- rhombohedral CoGaB₂O₆ [R3̄]: DD-PBE0 theoretical widest DOS gap near the Fermi level E_F 4.517 eV, theoretical HOMO-LUMO energy gap ΔE_HL 4.517 eV
- α-trisilicon tetranitride [P31c], Zn replacing Si (Zn_Si) (site 1 of 2), site fraction 1/12: HISS theoretical widest DOS gap near the Fermi level E_F 4.687 eV, theoretical HOMO-LUMO energy gap ΔE_HL 1.270 eV, M_tot per cell 2 μ_B, max. atomic spin moment m_s 0.589 μ_B; vs measured: undoped Si3N4 (P31c): optical gap = 5.6 eV (powder, diffuse reflectance edge)
- ε-gallium monoselenide, Au replacing Se (Au_Se) (site 2 of 2), site fraction 1/16: DSH (remark: doubtful) theoretical widest DOS gap near the Fermi level E_F 0.579 eV, M_tot per cell 0.500 μ_B, max. atomic spin moment m_s 0.061 μ_B; vs measured: undoped GaSe (layered bulk, P-6m2): band gap = 2.1 eV (photoluminescence)
- triclinic Sn₃S₃Se₂Te [P1]: r²SCAN+D3(BJ) theoretical widest DOS gap near the Fermi level E_F 0.253 eV, theoretical HOMO-LUMO energy gap ΔE_HL 0.253 eV
- rhombohedral MgMn₂SnO₆ [R3], N replacing O (N_O) (site 1 of 2), site fraction 1/24: PBEsol theoretical widest DOS gap near the Fermi level E_F 0.328 eV, theoretical HOMO-LUMO energy gap ΔE_HL 0.000 eV
- Ba2Cu3VS6 [C2/c], P substituting for S (4-fold site), 1 in 12: HSE06 theoretical widest DOS gap near the Fermi level E_F 1.145 eV, theoretical HOMO-LUMO energy gap ΔE_HL 0.000 eV
- tetragonal HfZrSn₂S₈ [I4̄m2], neutral Hf interstitial (Hfᵢ), 24-atom supercell: GW (G0W0 from r²SCAN) (remark: doubtful) theoretical widest DOS gap near the Fermi level E_F 0.415 eV, theoretical HOMO-LUMO energy gap ΔE_HL 0.415 eV
- tetragonal AgVF₆ [P4₂/mcm]: r²SCAN+D3(BJ) theoretical widest DOS gap near the Fermi level E_F 1.326 eV, theoretical HOMO-LUMO energy gap ΔE_HL 1.326 eV
- cubic Mg₃Al₂Si₃O₁₂ [Ia3̄d], neutral Al-on-Si antisite (Al_Si), 80-atom supercell: SOGGA11-X theoretical widest DOS gap near the Fermi level E_F 7.372 eV, theoretical HOMO-LUMO energy gap ΔE_HL 1.623 eV, M_tot per cell 1 μ_B, max. atomic spin moment m_s 0.181 μ_B; vs measured: undoped Mg3Al2Si3O12 (pyrope, Ia-3d): band gap = 8.7 eV (300 K, normal-incidence specular reflectance)
- rhombohedral KNbO3 [R3m], Mg substituting for Nb, 14.3% Mg: HSE06 theoretical widest DOS gap near the Fermi level E_F 3.069 eV, theoretical HOMO-LUMO energy gap ΔE_HL 0.366 eV, M_tot per cell 3 μ_B, max. atomic spin moment m_s 0.371 μ_B
- orthorhombic ZnTeMoO₆ [P2₁2₁2], Ta replacing Mo (Ta_Mo), site fraction 1/4: r²SCAN+D3(BJ) theoretical widest DOS gap near the Fermi level E_F 2.345 eV, theoretical HOMO-LUMO energy gap ΔE_HL 0.307 eV
- trigonal YInSe₃ [P3m1]: HSE06+D3(BJ) theoretical widest DOS gap near the Fermi level E_F 1.556 eV, theoretical HOMO-LUMO energy gap ΔE_HL 1.556 eV
- NaCu2H2Se2O10 [C2/m], neutral H vacancy, 34-atom cell: PBEsol theoretical widest DOS gap near the Fermi level E_F 1.207 eV, theoretical HOMO-LUMO energy gap ΔE_HL 0.051 eV
- trigonal thallium aluminum molybdate [P3̄m1], neutral O-site vacancy (V_O) (1-fold site), 36-atom supercell: HSE06 theoretical widest DOS gap near the Fermi level E_F 2.780 eV, theoretical HOMO-LUMO energy gap ΔE_HL 2.743 eV
- tetragonal Rb₂PoCl₆ [I4/m], Te replacing Po (Te_Po), site fraction 1/4: DD-r²SCANH theoretical widest DOS gap near the Fermi level E_F 4.889 eV, theoretical HOMO-LUMO energy gap ΔE_HL 4.889 eV
- monoclinic CdZnSe₂ [C2], Cl replacing Se (Cl_Se) (next to 1 Cd and 3 Zn), site fraction 1/18: HSE06 theoretical widest DOS gap near the Fermi level E_F 1.648 eV, theoretical HOMO-LUMO energy gap ΔE_HL 0.000 eV; vs measured: undoped CdZnSe2 (alloy, F-43m): band gap = 2.1 eV (experimental value quoted from Adachi's 2009 compilation)